## ZrRhAs (space group F-43m)
PBEsol results
volume per atom: 18 Å^3/atom

## Al₆P₂As₃Sb (space group P3m1)
r²SCAN+D3(BJ) results
remark: doubtful: it includes the strain energy of another functional's geometry
formation energy: -0.5 eV per atom

## ScLa intermetallic (space group P3̄m1)
r²SCAN results
electronic density of states near the Fermi level (within about 0.2 eV): 1.502 states/eV per atom
average Fermi velocity: 2.144 10⁵ m/s
Drude plasma energy ħω_p averaged over directions: 3.361 eV
Drude plasma frequency for light polarized in the basal plane: 3.505 eV
intraband plasma frequency ωp (E ∥ c): 3.052 eV
orientation-averaged ρλ product: 14.11 10⁻¹⁶ Ω m²

## Ca3SiO (space group Imma), -1% biaxial strain in the (001) plane
PET-MAD-S 1.6 (machine-learned potential) results
strain energy Es: 1.923 meV per atom
mean biaxial stress (tension positive): -1.520 GPa

## BaFe2C2 (space group I4/mmm), -3% biaxial strain in the (001) plane
HSE06 results
electronic density of states near the Fermi level (within about 0.2 eV): 0.360 states/eV per atom
strain energy Es: 32.41 meV per atom
mean biaxial stress (tension positive): -12.16 GPa

## RhAuAg₄ intermetallic (space group Pmmm)
HSE06 results
volume per atom: 17 Å^3/atom

## IrSn₂ intermetallic (space group I4/mcm)
HSE12 results
volume per atom: 19 Å^3/atom
observed: IrSn2 (Fm-3m): volume 21.22 Å³/atom (diffraction)

## potassium strontium antimonide KSrSb (space group F4̄3m)
PET-OMat-S (machine-learned potential) results
volume per atom: 43 Å^3/atom

## KTlS3 (space group Cmc21), +2.25% shear strain between [001] and [010]
PBEsol results
theoretical minimum direct energy gap: 0.811 eV

## lead mercury zinc sulfide PbHg₂ZnS₄ (space group I4̄2m)
r²SCAN results
lowest optical phonon frequency at Γ (imaginary shown as negative): 15.91 cm-1

## NiPt₂Au₉ intermetallic (space group C2/m), ε_biax = +3% in the (001) plane, all other strains zero
PBEsol results
remark: without LO-TO splitting
highest optical phonon frequency at Γ: 168 cm-1

## Ti₄C₂SSe (space group P6̄m2)
r²SCAN results
theoretical E_gap: 0.0 eV

## α-Sn (space group Fd3̄m), -1% biaxial strain parallel to (110)
PBEsol results
electronic density of states near the Fermi level (within about 0.2 eV): 0.067 states/eV per atom
strain energy Es: 1.601 meV per atom
mean biaxial stress (tension positive): -0.776 GPa

## Sn₂GePb₅ (space group P3m1)
LDA results
electronic density of states near the Fermi level (within about 0.2 eV): 0.245 states/eV per atom

## ordered Mg₀.₅Cd₀.₅Se (space group P4̄m2)
r²SCANh results
theoretical minimum direct energy gap: 2.588 eV

## Ge₃S₂Se₃Te (space group P3m1)
HSE12s+SOC results
theoretical E_gap: 0.0 eV

## half-Heusler SnPdHf (space group F4̄3m)
PET-MAD-S 1.6 (machine-learned potential) results
remark: without LO-TO splitting
highest optical phonon frequency at Γ: 195 cm-1

## Hg₂ZnCdSe₃Te (space group Cm)
PBEsol results
Hill-averaged shear modulus GH: 15.65 GPa
VRH-averaged elastic modulus E: 42.47 GPa
maximum phonon frequency at Γ (simulation cell): 191.5 cm-1
CdZn₃Se₃Te–CdHg₃Se₃Te mixing energy (Cm endmembers as reference): 9.106 meV per atom
Poisson's ratio (Voigt–Reuss–Hill average): 0.357
polycrystalline longitudinal elastic wave velocity vl: 3.192 km s⁻¹

## Ti₂Al₃ intermetallic (space group Fdd2)
PBEsol results
lowest optical phonon frequency at Γ (imaginary shown as negative): 86.93 cm-1
EPC constant λ: 0.238
electronic mean free path at room temperature: 6.291 nm

## SrBr2 (space group P42/mnm), on the lattice of CaBr2
DD-r²SCANH results
theoretical E_gap: 7.5 eV

## Mo₃HfS₅Te₃ (space group P3m1)
LDA results
remark: doubtful: it includes the strain energy of another functional's geometry
formation energy: -0.8 eV per atom

## ZnCd₂Se₂Te (space group P3m1)
PBEsol results
elastic tensor component C13: 34.74 GPa
elastic tensor component C33: 87.66 GPa
elastic tensor component C44: 15.36 GPa
Poisson's ratio (Voigt–Reuss–Hill average): 0.344
polycrystalline longitudinal elastic wave velocity vl: 3.664 km s⁻¹
transverse elastic wave velocity in the polycrystal: 1.788 km s⁻¹

## KH₂N (space group P2₁/m)
AM05 results
volume per atom: 14 Å^3/atom
observed: volume 13.86 Å³/atom (diffraction)

## calcium bismuth oxide Ca₄Bi₂O (space group I4/mmm)
DSH results
theoretical minimum direct energy gap: 2.039 eV

## Ag2Ga2TeS3 (space group C2)
LDA results
hole effective mass (harmonic mean over directions): 0.232 m_0

## MgSnSbBi (space group R3m)
r²SCAN results
remark: doubtful; metallic, and in good metals electrons carry most of the heat; the lattice part leaves out scattering by electrons, so may be too high
isotropic average of the lattice thermal conductivity tensor at room temperature: 2.547 W/mK
300 K lattice thermal conductivity (LTC) transverse to the c axis: 2.778 W/mK
phonon thermal conductivity along the c-axis at room temperature: 2.083 W/mK
κl,avg (300 K, no isotope scattering): 2.562 W/mK

## actinium yttrium thallium telluride Ac₂YTl₃Te₆ (space group C2/m), -1% biaxial strain parallel to (010)
HSE06 results
theoretical minimum direct energy gap: 2.089 eV
strain energy Es: 1.360 meV per atom
mean biaxial stress (tension positive): -0.572 GPa

## MnLaSbO₆ (space group P312), -2% biaxial strain parallel to (101̄0)
MACE-MPA-0 (machine-learned potential) results
remark: without LO-TO splitting
highest optical phonon frequency at Γ: 677 cm-1

## Pb5SeTe4 (space group R-3m)
PBEsol results
lowest optical phonon frequency at Γ (imaginary shown as negative): 32.24 cm-1

## orthorhombic-II HfO₂, -1.2% biaxial strain parallel to (001)
r²SCAN results
length of lattice vector a: 5.474 Å
b-axis lattice constant: 3.277 Å
unit-cell edge length c: 6.533 Å
theoretical density: 11.93 g/cm^3
mean distance to the closest neighbouring atom: 2.141 Å
minimum first-shell coordination distance d_min of Hf: 2.124 Å
observed: unstrained HfO2 (phase not stated): density 10 g/cm³

## CdMgTeS (space group Cm)
PBEsol results
volume per atom: 28 Å^3/atom

## HfTaCSb (space group P-6m2)
r²SCAN results
theoretical E_gap: 0.0 eV